Compound  Symmetry  Case  Functional  Remark  Result  experimental value
Li2Pt3B  P4332  -  r2SCAN  -  volume per atom 13 Å^3/atom  volume 12.84 Å³/atom (diffraction)
ordered Ba₂GeTe₂.₅Se₁.₅  P1, no. 1  -  r2SCAN+rVV10  -  density ρ 5.32 g/cc; formation energy ΔEcp relative to the most competing phases 14 meV/atom; cohesive energy per atom 4.07 eV per atom  -
full-Heusler Co₂CrAl(110) surface  -  -  BEEF-vdW, on RPBE's structures  -  H adsorption energy (BEEF-vdW) -0.62 eV; S adsorption energy (BEEF-vdW) -2.44 eV; E_ads(H) − E_ads(S) (BEEF-vdW) 1.83 eV  -
Ni5ZnGa2  Cmmm  -  r2SCAN  -  bulk modulus 188 GPa  -
Bi24ZrSb7S48  P1  (110) surface  r2SCAN+rVV10  -  γ_surf 0.4 J/m2  -
CsAg  Pm3̄m, no. 221  -  r2SCAN  -  formation energy per atom 0.1 eV per atom  -
gadolinium orthogallate  Pnma, no. 62  interstitial He atom  r2SCAN  -  Eb of one added He atom -2.12 eV; relaxation volume of one He interstitial 5.0 Å3; change in total magnetic moment of the cell on adding one He atom 0.00 μB  -
Fe₄CoAl₂  R3̄m, no. 166  -  r2SCAN  -  largest atom-resolved magnetic moment 2.69 μB; saturation magnetic polarisation Js 1.50 T; absolute DOS spin polarization at EF 31 %; ferromagnetic stabilization energy relative to the lowest competing magnetic order 37 meV per magnetic atom  -
dicobalt boride(211) surface  I4/mcm, no. 140  -  PET-MAD, on structures that it relaxed and DFT didn't  on (211), with the saddle 0.15 eV below the gas  CO dissociation barrier starting from the gas-phase molecule, with energies and relaxed structures from a machine-learned interatomic potential 0.00 eV  -
La₃N₂(101̄2) surface  P3̄m1, no. 164  -  r2SCAN+rVV10  -  γ_surf 0.8 J/m2  -
kesterite-type Ag₂ZnGeS₄  -  -  derived from a search for surface states (r2SCAN)  may differ on a face or cut of like energy; a learned potential puts a cut that couldn't be used 0.11 J/m² lower  bulk bandgap retention at the surface with a semilocal functional 75 %  -
Sc₁₆Ge₇SbSe₃₂  P4̄3m, no. 215  -  HSEsol  -  theoretical band gap 0.0 eV  -